Relaxed structures from a DFT study of interstitial Co in LiTaO3 (R3c)

They can include metastable forms and reference structures, such as a clean host or a free molecule. Learned potentials proposed many of the starting structures, and made any amorphous part.

A periodic cell (CoLi16O48Ta16, charge +7, net moment 4 μB), relaxed in DD-RSH-CAM with forces of up to 0.15 eV/Å left:
81
Lattice="5.1374 -8.8982 0 -5.1374 -8.8982 0 -5.1374 -2.9661 -9.201" pbc="T T T"
Li -2.574 -7.433 -9.063
Ta -7.638 -10.354 -8.741
Ta -5.094 -6.03 -8.493
Ta -5.191 -14.946 -8.432
Ta -2.523 -10.283 -8.41
Li -7.64 -13.326 -7.698
O -4.014 -19.66 -7.553
O -6.588 -11.676 -7.568
O -7.131 -8.971 -7.485
O -4.185 -16.234 -7.401
O -1.599 -15.085 -7.375
O -6.764 -15.019 -7.372
O -4.445 -13.408 -7.426
O -1.955 -8.774 -7.396
O -4.137 -7.196 -7.37
O -4.438 -4.465 -7.404
Li -5.123 -17.935 -7.251
O -1.471 -11.492 -7.283
O -4.158 -10.456 -7.321
Li -5.137 -8.79 -6.899
Li -2.435 -13.325 -6.783
Ta -4.955 -11.918 -6.477
Ta -2.545 -16.278 -6.324
Ta 0.127 -11.992 -6.315
Li -7.625 -10.609 -6.296
Ta -2.575 -7.366 -6.087
O 0.14 -9.82 -5.403
O -3.693 -18.119 -5.216
O -0.949 -13.096 -5.173
O -3.486 -12.17 -5.227
O -6.28 -8.065 -5.159
O -3.106 -14.907 -5.13
O -3.676 -8.681 -5.11
O -3.172 -5.805 -5.081
O -6.19 -10.878 -4.99
O -1.009 -7.546 -4.991
O -3.486 -2.99 -5.01
O -6.087 -12.315 -4.825
Li -0.038 -14.76 -4.574
Li -2.92 -10.465 -4.482
Li 0.198 -6.054 -4.408
Co 2.357 -10.443 -3.953
Ta -2.526 -13.342 -3.908
Ta -5.112 -8.827 -3.763
Ta -0.172 -8.736 -3.685
Ta -2.7 -4.487 -3.746
O -1.519 -14.66 -2.89
O -4.149 -13.576 -2.892
Li -5.244 -11.927 -2.889
O -1.948 -11.793 -2.931
O -4.194 -10.273 -2.921
O 0.686 -7.305 -2.874
O -1.484 -5.606 -2.896
O -1.726 -18.134 -2.83
O 0.887 -13.54 -2.782
O -1.73 -9.119 -2.839
O -4.552 -7.38 -2.83
O 0.931 -10.092 -2.747
O -2.135 -2.865 -2.685
Li -2.565 -16.319 -2.407
Li -2.589 -7.344 -2.371
Li -0.021 -11.785 -2.24
Ta -2.619 -10.5 -1.567
Ta -0.113 -14.816 -1.531
Ta 0.103 -5.833 -1.547
Ta 2.595 -10.366 -1.211
O -0.966 -7.24 -0.735
O -3.514 -6.173 -0.655
O -3.169 -8.928 -0.619
O -1.011 -16.134 -0.492
O -0.671 -13.355 -0.477
O -3.565 -11.73 -0.476
O -1.012 -10.696 -0.528
O 1.646 -6.106 -0.496
O -0.653 -4.415 -0.502
O 1.542 -11.704 -0.431
O 1.9 -8.833 -0.366
Li -0.07 -8.951 -0.33
O -0.94 -1.613 -0.316
Li -2.609 -4.48 -0.234
Li -5.034 -8.844 -0.021

A periodic cell (CoLi16O48Ta16, charge +5, net moment 2 μB), relaxed in DD-RSH-CAM with forces of up to 0.14 eV/Å left:
81
Lattice="5.1374 -8.8982 0 -5.1374 -8.8982 0 -5.1374 -2.9661 -9.201" pbc="T T T"
Li -5.275 -11.795 -9.177
Li -7.666 -7.429 -9.169
Li -5.02 -20.526 -9.06
Ta -5.243 -14.826 -8.476
Co -2.524 -13.308 -8.467
Ta -7.694 -10.321 -8.471
Ta -2.58 -10.168 -8.462
Ta -4.975 -6.002 -8.454
O -1.697 -11.842 -7.67
O -1.675 -14.818 -7.588
O -4.304 -13.248 -7.589
O -4.195 -19.511 -7.503
O -4.103 -16.015 -7.526
O -6.778 -14.991 -7.47
O -6.646 -11.603 -7.497
O -4.138 -10.548 -7.478
O -7.107 -8.787 -7.487
O -1.881 -8.79 -7.461
O -4.555 -4.387 -7.542
O -4.129 -7.279 -7.441
Li -7.685 -13.237 -6.958
Li -5.059 -17.799 -6.935
Li -5.21 -8.912 -6.87
Ta -2.597 -16.259 -6.163
Li -2.589 -13.328 -6.235
Ta 0.012 -11.868 -6.151
Ta -5.107 -11.817 -6.163
Ta -2.573 -7.4 -6.15
Li -7.697 -10.345 -5.358
O -6.145 -13.137 -5.269
O -0.647 -10.294 -5.301
O -3.604 -17.554 -5.247
O -1.037 -13.094 -5.157
O -5.723 -10.294 -5.223
O -6.085 -7.604 -5.223
O -0.937 -7.553 -5.186
O -3.224 -5.873 -5.216
O -3.52 -3.183 -5.242
O -3.148 -14.744 -5.142
O -3.518 -12.081 -5.141
O -3.549 -8.675 -5.149
Li -0.085 -14.798 -4.598
Li -5.083 -14.728 -4.622
Li -2.546 -10.406 -4.61
Ta -0.087 -8.801 -3.959
Ta -2.587 -4.526 -3.959
Ta -5.093 -8.846 -3.908
Ta -2.577 -13.298 -3.752
O 0.88 -10.292 -3.038
O -1.861 -2.925 -3.026
O -1.67 -17.899 -2.886
O 0.995 -13.528 -2.893
O -1.651 -9.097 -2.921
O 0.614 -7.407 -2.884
O -4.529 -7.318 -2.901
O -1.54 -5.727 -2.917
O -1.533 -14.565 -2.827
O -4.2 -13.566 -2.843
O -1.99 -11.768 -2.836
O -4.183 -10.126 -2.848
Li -2.576 -16.152 -2.509
Li -5.063 -11.865 -2.396
Li -0.131 -11.947 -2.401
Li -2.579 -7.387 -2.258
Ta 2.474 -10.418 -2.146
Ta 0.059 -14.836 -1.575
Ta -2.562 -10.271 -1.574
Ta -0.061 -5.922 -1.587
O -1.05 -1.747 -0.657
O -0.998 -16.06 -0.55
O -0.515 -13.196 -0.631
O -3.598 -11.625 -0.581
O 1.769 -11.405 -0.56
O -0.96 -10.548 -0.561
O 1.863 -8.898 -0.647
O -3.187 -8.783 -0.592
O -1.028 -7.203 -0.599
O 1.641 -6.192 -0.62
O -3.48 -6.11 -0.585
O -0.597 -4.393 -0.56
Li -2.513 -13.292 -0.371

A periodic cell (CoLi16O48Ta16, charge +4, net moment 1 μB), relaxed in DD-RSH-CAM:
81
Lattice="5.1374 -8.8982 0 -5.1374 -8.8982 0 -5.1374 -2.9661 -9.201" pbc="T T T"
Li -7.67 -16.271 -9.198
Li -5.116 -11.917 -9.198
Ta -7.637 -10.346 -8.537
Ta -2.64 -10.338 -8.535
Ta -5.147 -6.021 -8.543
Ta -5.141 -14.831 -8.372
O -4.232 -19.413 -7.551
O -1.62 -11.751 -7.556
O -4.419 -4.432 -7.561
O -1.57 -15.043 -7.485
O -6.738 -11.635 -7.485
O -4.215 -10.624 -7.516
O -1.968 -8.909 -7.492
O -7.088 -8.834 -7.518
O -4.107 -7.239 -7.518
O -4.097 -16.099 -7.442
O -6.759 -15.096 -7.444
O -4.557 -13.292 -7.446
Li -5.151 -17.675 -6.995
Li -7.597 -13.404 -6.978
Li -2.667 -13.419 -7
Li -5.136 -8.903 -6.854
Ta 0.005 -11.877 -6.643
Ta -2.519 -16.359 -6.174
Ta -5.137 -11.806 -6.171
Ta -2.631 -7.444 -6.174
O -3.569 -17.591 -5.166
O -3.094 -14.734 -5.226
O -6.243 -13.112 -5.222
O -3.545 -12.088 -5.156
O -5.758 -10.31 -5.199
O -3.601 -8.73 -5.197
O -0.941 -7.75 -5.221
O -6.055 -7.647 -5.192
O -3.174 -5.911 -5.172
O -0.865 -13.049 -5.119
O -0.613 -10.519 -5.118
O -3.688 -3.121 -5.114
Li -5.146 -14.829 -4.793
Li -2.642 -10.372 -4.586
Li -7.668 -10.336 -4.587
Li -5.112 -5.988 -4.594
Co -0.009 -11.862 -3.966
Ta -2.643 -13.4 -3.881
Ta -5.142 -8.897 -3.861
Ta -0.01 -8.809 -3.871
Ta -2.501 -4.485 -3.872
O 0.838 -13.352 -2.976
O -1.694 -11.841 -2.991
O 0.866 -10.398 -2.983
O -1.643 -18.068 -2.906
O -1.579 -14.618 -2.888
O -4.21 -13.552 -2.882
O -4.079 -10.18 -2.906
O -1.601 -9.116 -2.889
O 0.646 -7.371 -2.885
O -4.552 -7.334 -2.91
O -1.574 -5.766 -2.883
O -1.959 -2.945 -2.902
Li -2.531 -16.359 -2.316
Li -5.116 -11.809 -2.334
Li -2.629 -7.419 -2.322
Li 0.002 -11.867 -1.721
Ta -0.043 -14.819 -1.563
Ta -2.538 -10.353 -1.562
Ta 2.573 -10.426 -1.564
Ta -0.002 -5.935 -1.583
O -3.572 -11.685 -0.665
O 1.943 -8.859 -0.666
O -3.511 -6.153 -0.656
O -1.027 -16.113 -0.624
O -3.166 -8.855 -0.619
O -0.995 -7.232 -0.598
O 1.615 -6.142 -0.594
O -0.634 -4.424 -0.601
O -0.951 -1.731 -0.62
O -0.588 -13.299 -0.549
O 1.54 -11.658 -0.549
O -0.951 -10.632 -0.546
Li -5.142 -8.901 -0.537
Li 2.507 -13.341 -0.001

A periodic cell (CoLi16O48Ta16, charge +3), relaxed in DD-RSH-CAM with forces of up to 0.12 eV/Å left:
81
Lattice="5.1374 -8.8982 0 -5.1374 -8.8982 0 -5.1374 -2.9661 -9.201" pbc="T T T"
Li -7.681 -16.282 -9.196
Li -5.122 -11.903 -9.197
Ta -7.648 -10.354 -8.535
Ta -2.63 -10.343 -8.533
Ta -5.149 -6.004 -8.537
Ta -5.142 -14.831 -8.372
O -4.222 -19.437 -7.552
O -1.607 -11.728 -7.551
O -4.452 -4.424 -7.553
O -6.766 -15.083 -7.452
O -1.586 -15.054 -7.502
O -4.544 -13.293 -7.455
O -6.721 -11.64 -7.5
O -4.213 -10.623 -7.524
O -1.972 -8.893 -7.508
O -7.093 -8.836 -7.526
O -4.11 -7.234 -7.523
O -4.108 -16.11 -7.448
Li -5.146 -17.704 -6.951
Li -2.645 -13.4 -6.955
Li -7.628 -13.391 -6.944
Li -5.139 -8.901 -6.866
Ta 0.001 -11.869 -6.552
Ta -2.526 -16.353 -6.174
Ta -5.136 -11.814 -6.171
Ta -2.624 -7.44 -6.174
O -3.568 -17.595 -5.179
O -3.102 -14.742 -5.23
O -6.229 -13.117 -5.226
O -3.535 -12.087 -5.173
O -5.756 -10.312 -5.206
O -3.602 -8.727 -5.203
O -6.056 -7.651 -5.201
O -0.944 -7.734 -5.226
O -3.178 -5.906 -5.185
O -0.888 -13.051 -5.103
O -0.588 -10.501 -5.102
O -3.666 -3.136 -5.104
Li -5.139 -14.831 -4.717
Li -7.684 -10.357 -4.605
Li -2.603 -10.379 -4.61
Li -5.125 -5.963 -4.612
Co -0.002 -11.862 -3.96
Ta -2.598 -13.387 -3.898
Ta -5.142 -8.898 -3.859
Ta -0.025 -8.858 -3.896
Ta -2.53 -4.453 -3.893
O 0.817 -13.356 -2.979
O -1.702 -11.824 -2.98
O 0.882 -10.409 -2.975
O -1.648 -18.066 -2.917
O -1.579 -14.631 -2.891
O -4.19 -13.559 -2.9
O -4.081 -10.186 -2.914
O -1.611 -9.112 -2.894
O 0.626 -7.387 -2.905
O -4.548 -7.332 -2.921
O -1.58 -5.745 -2.899
O -1.95 -2.942 -2.902
Li -2.547 -16.354 -2.319
Li -5.119 -11.824 -2.325
Li -2.618 -7.415 -2.319
Li 0 -11.862 -1.731
Ta -0.038 -14.814 -1.573
Ta -2.535 -10.367 -1.574
Ta 2.564 -10.424 -1.573
Ta -0.002 -5.936 -1.607
O -3.573 -11.683 -0.664
O 1.944 -8.86 -0.669
O -3.511 -6.152 -0.662
O -1.025 -16.111 -0.628
O -0.591 -13.298 -0.556
O 1.539 -11.663 -0.554
O -0.947 -10.633 -0.552
O -3.161 -8.856 -0.627
O -1.003 -7.223 -0.61
O 1.614 -6.154 -0.609
O -0.618 -4.419 -0.614
O -0.954 -1.73 -0.624
Li -5.138 -8.901 -0.38
Li 2.524 -13.345 0.001

A periodic cell (CoLi16O48Ta16, charge +3, net moment 4 μB), relaxed in DD-RSH-CAM with forces of up to 0.12 eV/Å left:
81
Lattice="5.1374 -8.8982 0 -5.1374 -8.8982 0 -5.1374 -2.9661 -9.201" pbc="T T T"
Li -7.679 -16.277 -9.197
Li -5.118 -11.908 -9.198
Ta -7.646 -10.363 -8.537
Ta -2.624 -10.336 -8.536
Ta -5.158 -6.003 -8.54
Ta -5.142 -14.832 -8.356
O -4.216 -19.446 -7.554
O -1.603 -11.72 -7.555
O -4.46 -4.425 -7.558
O -6.774 -15.068 -7.451
O -1.594 -15.059 -7.502
O -4.527 -13.293 -7.453
O -6.713 -11.643 -7.499
O -4.208 -10.617 -7.521
O -1.973 -8.883 -7.507
O -7.092 -8.842 -7.525
O -4.117 -7.232 -7.52
O -4.117 -16.125 -7.446
Li -5.154 -17.718 -6.944
Li -7.634 -13.379 -6.939
Li -2.632 -13.402 -6.949
Li -5.14 -8.902 -6.863
Ta 0 -11.871 -6.559
Ta -2.531 -16.361 -6.177
Ta -5.126 -11.814 -6.175
Ta -2.628 -7.433 -6.177
O -3.561 -17.598 -5.172
O -3.133 -14.758 -5.228
O -6.199 -13.134 -5.223
O -3.535 -12.079 -5.167
O -5.753 -10.314 -5.209
O -3.6 -8.724 -5.205
O -6.06 -7.652 -5.203
O -0.944 -7.698 -5.223
O -3.184 -5.91 -5.179
O -0.937 -13.068 -5.146
O -0.577 -10.449 -5.142
O -3.626 -3.171 -5.145
Li -5.138 -14.832 -4.718
Li -7.679 -10.366 -4.618
Li -2.599 -10.37 -4.622
Li -5.134 -5.964 -4.624
Ta -2.619 -13.407 -3.912
Co -0.003 -11.862 -3.916
Ta -5.142 -8.898 -3.859
Ta -0.033 -8.831 -3.91
Ta -2.502 -4.461 -3.908
O 0.849 -13.383 -2.956
O -1.743 -11.837 -2.957
O 0.89 -10.365 -2.95
O -1.643 -18.063 -2.914
O -1.573 -14.623 -2.896
O -4.204 -13.56 -2.906
O -4.087 -10.184 -2.91
O -1.608 -9.12 -2.899
O 0.633 -7.374 -2.911
O -4.548 -7.337 -2.918
O -1.572 -5.757 -2.905
O -1.96 -2.94 -2.906
Li -2.544 -16.352 -2.32
Li -5.123 -11.824 -2.326
Li -2.618 -7.421 -2.32
Li 0 -11.863 -1.682
Ta -0.027 -14.819 -1.571
Ta -2.545 -10.374 -1.571
Ta 2.563 -10.413 -1.57
Ta -0.002 -5.937 -1.609
O -3.58 -11.682 -0.656
O 1.949 -8.853 -0.661
O -3.509 -6.157 -0.654
O -1.018 -16.113 -0.626
O -3.167 -8.858 -0.626
O -1 -7.228 -0.611
O 1.617 -6.149 -0.61
O -0.623 -4.419 -0.617
O -0.954 -1.723 -0.623
O -0.586 -13.304 -0.545
O 1.543 -11.654 -0.542
O -0.956 -10.633 -0.541
Li -5.138 -8.901 -0.407
Li 2.52 -13.347 0.001

A periodic cell (CoLi16O48Ta16, charge +2, net moment 3 μB), relaxed in DD-RSH-CAM with forces of up to 0.16 eV/Å left:
81
Lattice="5.1374 -8.8982 0 -5.1374 -8.8982 0 -5.1374 -2.9661 -9.201" pbc="T T T"
Li -7.684 -16.289 -9.198
Ta -7.665 -10.37 -8.525
Ta -2.613 -10.343 -8.527
Ta -5.159 -5.99 -8.531
Ta -5.141 -14.832 -8.357
O -4.208 -19.469 -7.565
O -1.587 -11.699 -7.57
O -4.478 -4.423 -7.571
O -4.124 -16.133 -7.453
O -6.777 -15.056 -7.457
O -1.61 -15.066 -7.511
O -4.518 -13.297 -7.458
O -6.701 -11.656 -7.509
O -4.204 -10.614 -7.521
O -1.971 -8.865 -7.517
O -7.092 -8.847 -7.525
O -4.121 -7.229 -7.519
Li -5.155 -17.771 -6.914
Li -7.672 -13.359 -6.917
Li -2.585 -13.372 -6.911
Li -5.136 -8.899 -6.874
Ta -0.002 -11.883 -6.478
Ta -2.537 -16.354 -6.177
Ta -5.134 -11.823 -6.177
Ta -2.614 -7.431 -6.175
O -3.56 -17.606 -5.184
O -3.157 -14.777 -5.222
O -6.176 -13.141 -5.219
O -0.995 -13.1 -5.222
O -3.531 -12.077 -5.181
O -0.575 -10.381 -5.214
O -5.754 -10.318 -5.21
O -3.595 -8.722 -5.207
O -0.947 -7.673 -5.216
O -6.063 -7.649 -5.206
O -3.19 -5.908 -5.187
O -3.576 -3.209 -5.207
Li -5.138 -14.841 -4.67
Li -7.683 -10.382 -4.627
Li -2.59 -10.363 -4.628
Li -5.147 -5.952 -4.643
Ta -2.618 -13.394 -3.914
Co -0.015 -11.862 -3.884
Ta -5.14 -8.898 -3.859
Ta -0.026 -8.855 -3.908
Ta -2.521 -4.455 -3.907
O -1.632 -18.042 -2.905
O -1.554 -14.616 -2.916
O -4.209 -13.565 -2.914
O 0.9 -13.456 -2.915
O -1.84 -11.84 -2.93
O 0.942 -10.283 -2.917
O -4.101 -10.187 -2.908
O -1.615 -9.139 -2.914
O -4.536 -7.351 -2.912
O 0.624 -7.366 -2.921
O -1.566 -5.752 -2.91
O -1.969 -2.924 -2.923
Li -2.546 -16.327 -2.318
Li -5.138 -11.838 -2.322
Li -2.598 -7.43 -2.313
Li 0.018 -11.865 -1.691
Ta -0.009 -14.814 -1.579
Ta -2.552 -10.394 -1.577
Ta 2.555 -10.396 -1.577
Ta -0.006 -5.943 -1.603
O 1.946 -8.844 -0.652
O -1.025 -16.105 -0.634
O -0.582 -13.298 -0.558
O -3.584 -11.691 -0.648
O 1.542 -11.653 -0.552
O -0.951 -10.639 -0.556
O -3.161 -8.858 -0.633
O -1.003 -7.234 -0.618
O -3.503 -6.162 -0.645
O 1.619 -6.147 -0.617
O -0.626 -4.415 -0.623
O -0.952 -1.726 -0.628
Li -5.139 -8.895 -0.298
Li 2.534 -13.345 0
Li 0.007 -8.931 -0.005

A periodic cell (CoLi16O48Ta16, charge +1, net moment 2 μB), relaxed in DD-RSH-CAM with forces of up to 0.11 eV/Å left:
81
Lattice="5.1374 -8.8982 0 -5.1374 -8.8982 0 -5.1374 -2.9661 -9.201" pbc="T T T"
Li -7.695 -16.309 -9.199
Li -5.135 -11.879 -9.197
Ta -7.67 -10.371 -8.514
Ta -2.606 -10.356 -8.513
Ta -5.149 -5.976 -8.514
Ta -5.143 -14.832 -8.375
O -4.191 -19.46 -7.571
O -1.606 -11.691 -7.563
O -4.483 -4.441 -7.569
O -4.132 -16.139 -7.468
O -1.621 -15.071 -7.519
O -6.779 -15.047 -7.472
O -4.508 -13.298 -7.476
O -6.69 -11.66 -7.515
O -4.211 -10.608 -7.522
O -1.97 -8.856 -7.522
O -7.084 -8.844 -7.526
O -4.123 -7.241 -7.52
Li -2.574 -13.368 -6.898
Li -7.694 -13.342 -6.895
Li -5.14 -8.902 -6.876
Li -0.017 -8.89 -6.898
Ta 0 -11.868 -6.419
Ta -2.55 -16.343 -6.175
Ta -5.13 -11.839 -6.174
Ta -2.604 -7.423 -6.176
O -3.565 -17.613 -5.198
O -3.184 -14.792 -5.22
O -6.144 -13.159 -5.213
O -1.026 -13.171 -5.225
O -3.517 -12.076 -5.195
O -5.748 -10.324 -5.21
O -0.618 -10.318 -5.229
O -3.593 -8.715 -5.206
O -6.07 -7.65 -5.206
O -0.949 -7.638 -5.214
O -3.196 -5.899 -5.203
O -3.493 -3.198 -5.227
Li -5.137 -14.832 -4.614
Li -7.676 -10.376 -4.616
Li -2.59 -10.358 -4.621
Li -5.146 -5.96 -4.624
Co -0.001 -11.861 -3.968
Ta -2.578 -13.388 -3.916
Ta -5.143 -8.899 -3.861
Ta -0.033 -8.874 -3.916
Ta -2.538 -4.438 -3.915
O -1.637 -18.038 -2.913
O -1.556 -14.636 -2.909
O -4.196 -13.572 -2.927
O 0.893 -13.483 -2.929
O -1.852 -11.827 -2.929
O 0.956 -10.274 -2.928
O -4.11 -10.191 -2.91
O -1.627 -9.131 -2.913
O -4.529 -7.356 -2.916
O 0.617 -7.373 -2.931
O -1.564 -5.742 -2.923
O -1.961 -2.921 -2.917
Li -5.135 -11.858 -2.307
Li -2.581 -7.416 -2.308
Li 2.571 -7.425 -2.305
Li -0.014 -11.872 -1.729
Ta -0.006 -14.823 -1.579
Ta -2.557 -10.389 -1.578
Ta 2.554 -10.394 -1.577
Ta 0 -5.937 -1.619
O -1.016 -16.11 -0.627
O -0.589 -13.3 -0.569
O -3.582 -11.689 -0.645
O 1.538 -11.66 -0.568
O -0.95 -10.634 -0.566
O -3.167 -8.86 -0.63
O 1.942 -8.848 -0.649
O -1.006 -7.226 -0.63
O -3.5 -6.152 -0.644
O 1.622 -6.156 -0.63
O -0.615 -4.412 -0.636
O -0.958 -1.724 -0.624
Li -5.138 -8.901 -0.157
Li 2.557 -13.345 0

A periodic cell (CoLi16O48Ta16, charge +2, net moment 1 μB), relaxed in DD-RSH-CAM with forces of up to 0.22 eV/Å left:
81
Lattice="5.1374 -8.8982 0 -5.1374 -8.8982 0 -5.1374 -2.9661 -9.201" pbc="T T T"
Li -7.686 -16.291 -9.192
Li -5.122 -11.901 -9.199
Ta -7.652 -10.369 -8.528
Ta -2.614 -10.344 -8.529
Ta -5.153 -5.981 -8.525
Ta -5.142 -14.838 -8.372
O -4.202 -19.471 -7.565
O -1.6 -11.708 -7.552
O -4.487 -4.409 -7.562
O -4.124 -16.129 -7.452
O -6.778 -15.064 -7.468
O -1.61 -15.061 -7.517
O -4.523 -13.301 -7.465
O -6.702 -11.659 -7.509
O -4.206 -10.62 -7.525
O -1.977 -8.867 -7.516
O -7.088 -8.846 -7.524
O -4.121 -7.224 -7.522
Li -7.668 -13.371 -6.921
Li -2.616 -13.381 -6.936
Li -5.132 -8.904 -6.873
Li -0.02 -8.873 -6.9
Ta -0.011 -11.85 -6.467
Ta -2.531 -16.351 -6.18
Ta -5.135 -11.83 -6.174
Ta -2.613 -7.428 -6.175
O -3.561 -17.594 -5.182
O -3.135 -14.763 -5.229
O -6.189 -13.139 -5.221
O -0.963 -13.09 -5.169
O -3.528 -12.083 -5.183
O -5.752 -10.32 -5.214
O -0.594 -10.346 -5.243
O -3.599 -8.717 -5.209
O -0.95 -7.656 -5.214
O -6.06 -7.65 -5.205
O -3.191 -5.896 -5.2
O -3.599 -3.178 -5.16
Li -5.145 -14.831 -4.662
Li -7.685 -10.372 -4.608
Li -2.589 -10.361 -4.642
Li -5.134 -5.955 -4.622
Ta -2.597 -13.392 -3.907
Co -0.015 -11.852 -3.905
Ta -5.143 -8.906 -3.862
Ta -0.03 -8.854 -3.911
Ta -2.537 -4.457 -3.895
O -1.647 -18.055 -2.921
O -1.561 -14.627 -2.903
O -4.196 -13.563 -2.911
O 0.9 -13.495 -2.916
O -1.796 -11.822 -2.948
O 0.922 -10.308 -2.941
O -4.1 -10.193 -2.912
O -1.619 -9.127 -2.917
O -4.542 -7.365 -2.906
O 0.625 -7.372 -2.923
O -1.558 -5.752 -2.912
O -1.968 -2.931 -2.915
Li -2.554 -16.339 -2.317
Li -5.137 -11.839 -2.312
Li -2.598 -7.428 -2.318
Li 0.003 -11.88 -1.719
Ta -0.009 -14.826 -1.573
Ta -2.546 -10.387 -1.581
Ta 2.553 -10.403 -1.579
Ta -0.001 -5.934 -1.606
O -3.583 -11.681 -0.651
O 1.941 -8.851 -0.658
O -1.019 -16.122 -0.623
O -0.587 -13.305 -0.561
O 1.538 -11.661 -0.562
O -0.95 -10.639 -0.561
O -3.155 -8.857 -0.635
O -0.997 -7.228 -0.615
O -3.501 -6.163 -0.64
O 1.624 -6.151 -0.617
O -0.616 -4.409 -0.626
O -0.957 -1.723 -0.63
Li -5.13 -8.905 -0.273
Li 2.541 -13.341 -0.008

A periodic cell (CoLi16O48Ta16, charge +7, net moment 4 μB), relaxed in DD-RSH-CAM with forces of up to 0.13 eV/Å left:
81
Lattice="5.1374 -8.8982 0 -5.1374 -8.8982 0 -5.1374 -2.9661 -9.201" pbc="T T T"
Ta -7.525 -10.365 -8.78
Ta -5.177 -14.929 -8.452
Ta -5.041 -5.889 -8.463
Ta -2.614 -10.314 -8.405
O -4.066 -19.643 -7.51
O -4.477 -13.366 -7.477
O -6.656 -11.642 -7.52
O -4.195 -16.189 -7.371
O -6.784 -15.046 -7.434
O -1.598 -15.039 -7.432
O -4.204 -10.555 -7.377
O -7.221 -8.985 -7.435
O -2.014 -8.794 -7.424
O -4.176 -7.195 -7.4
O -4.479 -4.328 -7.391
O -1.553 -11.579 -7.33
Li -7.65 -13.311 -7.129
Li -5.174 -8.866 -7.071
Li -0.175 -8.839 -6.967
Li -2.548 -13.312 -6.84
Ta -2.507 -16.208 -6.321
Ta -5.06 -12.03 -6.311
Li -7.642 -10.647 -6.285
Ta -2.652 -7.365 -6.182
Ta -0.089 -11.893 -6.134
O -0.372 -10.137 -5.29
O -3.14 -14.849 -5.152
O -3.513 -12.137 -5.194
O -6.194 -7.872 -5.18
O -3.243 -5.826 -5.154
O -0.979 -13.144 -5.104
O -6.18 -13.041 -5.147
O -6.002 -10.433 -5.084
O -3.623 -8.687 -5.11
O -0.991 -7.527 -5.131
O -3.46 -17.906 -4.968
O -3.458 -2.902 -5.005
Li -5.115 -14.729 -4.628
Li -2.736 -10.441 -4.592
Li -0.041 -14.798 -4.479
Co 2.463 -10.429 -4.006
Ta -2.571 -13.36 -3.857
Ta -0.208 -8.701 -3.88
Ta -2.623 -4.529 -3.868
Ta -5.068 -8.839 -3.827
O -1.777 -18.144 -2.881
O 0.928 -13.587 -2.851
O -4.21 -13.537 -2.887
O -1.985 -11.804 -2.891
O -4.174 -10.209 -2.87
O -1.677 -9.09 -2.855
O 0.641 -7.345 -2.9
O -1.56 -14.637 -2.847
O -4.579 -7.371 -2.843
O -1.557 -5.659 -2.835
O -2.075 -2.806 -2.848
O 0.876 -10.226 -2.718
Li -5.137 -11.836 -2.43
Li 2.528 -7.413 -2.35
Li -2.629 -7.322 -2.419
Li -0.067 -11.975 -2.298
Ta -2.542 -10.433 -1.56
Ta 0.092 -5.819 -1.588
Ta -0.068 -14.836 -1.526
Ta 2.606 -10.376 -1.256
O -0.891 -7.255 -0.667
O -0.929 -10.646 -0.577
O -3.181 -8.874 -0.583
O -3.483 -6.177 -0.636
O -1.023 -16.113 -0.499
O -0.633 -13.309 -0.539
O -3.555 -11.668 -0.503
O 1.61 -11.725 -0.451
O 1.91 -8.855 -0.455
O 1.638 -6.127 -0.534
O -0.578 -4.364 -0.533
O -0.893 -1.612 -0.433
Li -2.549 -4.48 -0.242
Li 0.007 -8.962 -0.096
Li -5.094 -8.82 -0.098
Li -2.553 -13.367 -0.019

A periodic cell (CoLi16O48Ta16, charge +7, net moment 6 μB), relaxed in DD-RSH-CAM with forces of up to 0.13 eV/Å left:
81
Lattice="5.1374 -8.8982 0 -5.1374 -8.8982 0 -5.1374 -2.9661 -9.201" pbc="T T T"
Ta -7.521 -10.37 -8.794
Ta -5.041 -5.896 -8.459
Ta -5.194 -14.934 -8.439
Ta -2.601 -10.319 -8.406
O -4.059 -19.676 -7.52
O -1.597 -15.045 -7.459
O -4.479 -13.373 -7.47
O -6.658 -11.655 -7.527
O -4.204 -16.189 -7.373
O -6.802 -15.049 -7.445
O -4.206 -10.572 -7.392
O -7.225 -9.003 -7.436
O -2.031 -8.802 -7.424
O -4.187 -7.209 -7.394
O -4.473 -4.341 -7.372
O -1.551 -11.595 -7.336
Li -7.66 -13.323 -7.127
Li -5.175 -8.878 -7.046
Li -2.543 -13.33 -6.852
Li -0.213 -8.802 -6.919
Ta -2.512 -16.215 -6.325
Ta -5.058 -12.03 -6.319
Li -7.655 -10.658 -6.338
Ta -2.682 -7.353 -6.169
Ta -0.089 -11.893 -6.125
O -0.396 -10.141 -5.288
O -3.124 -14.838 -5.169
O -3.522 -12.137 -5.187
O -6.188 -7.895 -5.197
O -0.971 -13.144 -5.094
O -6.183 -13.021 -5.134
O -6.041 -10.427 -5.076
O -3.63 -8.689 -5.117
O -0.996 -7.5 -5.147
O -3.231 -5.815 -5.143
O -3.504 -17.732 -5.019
O -3.463 -2.868 -4.995
Li -5.101 -14.711 -4.652
Li -2.775 -10.444 -4.556
Li 0.003 -14.755 -4.459
Co 2.513 -10.382 -4.043
Ta -2.563 -13.366 -3.857
Ta -0.259 -8.699 -3.909
Ta -5.069 -8.821 -3.808
Ta -2.592 -4.51 -3.825
O -1.742 -18.097 -2.877
O -4.209 -13.577 -2.903
O -1.989 -11.81 -2.884
O -4.195 -10.217 -2.884
O -1.733 -9.093 -2.883
O 0.639 -7.407 -2.881
O -4.555 -7.348 -2.851
O -1.55 -14.642 -2.848
O 0.939 -13.56 -2.834
O 0.912 -10.179 -2.769
O -1.554 -5.693 -2.835
O -2.014 -2.856 -2.78
Li -5.142 -11.871 -2.464
Li -2.631 -7.335 -2.427
Li 2.54 -7.443 -2.325
Li -0.103 -11.957 -2.199
Ta -2.556 -10.432 -1.561
Ta 0.099 -5.836 -1.584
Ta -0.063 -14.83 -1.525
Ta 2.645 -10.419 -1.251
O -0.883 -7.276 -0.672
O -0.949 -10.651 -0.57
O -3.194 -8.872 -0.592
O -3.475 -6.173 -0.638
O -1.008 -16.104 -0.49
O -0.635 -13.302 -0.544
O -3.562 -11.673 -0.508
O 1.935 -8.869 -0.498
O 1.644 -6.142 -0.54
O -0.571 -4.38 -0.535
O 1.601 -11.721 -0.449
O -0.875 -1.597 -0.408
Li -2.545 -4.48 -0.274
Li 0.032 -8.98 -0.122
Li -5.087 -8.804 -0.064
Li -2.553 -13.368 -0.007
